DFT (r2SCAN) predicts that Zr5Cu16Zn3 (space group P-43m) has a volume of 14.0 Å3/atom.
DFT-PBEsol predicts that Mo13C10 (space group Imm2) has a volume of 10.9 Å3/atom.
DFT (r2SCAN) predicts that BeGeSi29N40 (space group P1) has a volume of 10.3 Å3/atom.
DFT (r2SCAN) predicts that La4AcNi2Pd2In (space group P2/m) has a volume of 25.7 Å3/atom.
r2SCAN+rVV10 gives AsP3 (space group P21/m) a volume of 20.7 Å3/atom.
r2SCAN+rVV10 gives (As2H4)(H2S)6(As4S4)4 (space group P-1) a volume of 21.1 Å3/atom.
HSE06+D3 predicts that (NO2)7Pd(NO)(PF6)8 (space group Pm) has a volume of 12.5 Å3/atom.
r2SCAN+rVV10 gives CuBS2 (space group Pca2_1) a volume of 14.0 Å3/atom.
DFT (r2SCAN) predicts that Ni3PdAu2 (space group C2/m) has a volume of 13.9 Å3/atom.
r2SCAN+rVV10 gives Ca2SnON2 (space group P-3m1) a volume of 13.2 Å3/atom.
r2SCAN+U gives Ir2Mo3O12 (space group R-3c) a volume of 17.4 Å3/atom.
DFT (r2SCAN) predicts that KNb3O8 (space group Cmcm) has a volume of 15.1 Å3/atom. Experiment gives it a volume of 14.91 Å³/atom (diffraction).
r2SCAN+rVV10 gives CrSe2 (space group Fd-3m) a volume of 20.7 Å3/atom.
DFT (r2SCAN) gives Li4Zn3S5 (space group R3m) a volume of 17.9 Å3/atom.
DFT (r2SCAN) gives BaZn3(NH2)3F5 (space group P1) a volume of 13.1 Å3/atom.
r2SCAN+rVV10 gives In11P8Te4 (space group P-42m) a volume of 28.6 Å3/atom.
hybrid DFT (HSE06) predicts that CrTi3O8 (space group Cmmm) has a volume of 10.0 Å3/atom.
r2SCAN+rVV10 predicts that 1T-MoS2 has a volume of 17.9 Å3/atom. As measured, MoS2 (R3m) has a volume of 17.73 Å³/atom (diffraction).
hybrid DFT (HSE06) gives Be2Ga5P5Se2 (space group R3m) a volume of 19.6 Å3/atom.
DFT (r2SCAN) predicts that GaTi32O16 (space group R3m) has a volume of 12.3 Å3/atom.
BEEF-vdW predicts that GdInTeO6 (space group P321) has a volume of 13.9 Å3/atom.
DFT (r2SCAN) gives Na15In(CN2)8 (space group Cm) (nonmagnetic calculation) a volume of 13.3 Å3/atom.
r2SCAN+U predicts that Mn3Si2O(PO4)6 (space group R-3) has a volume of 12.8 Å3/atom.
r2SCAN+D4 predicts that GaTiTe3Cl (space group P-3m1) has a volume of 29.7 Å3/atom.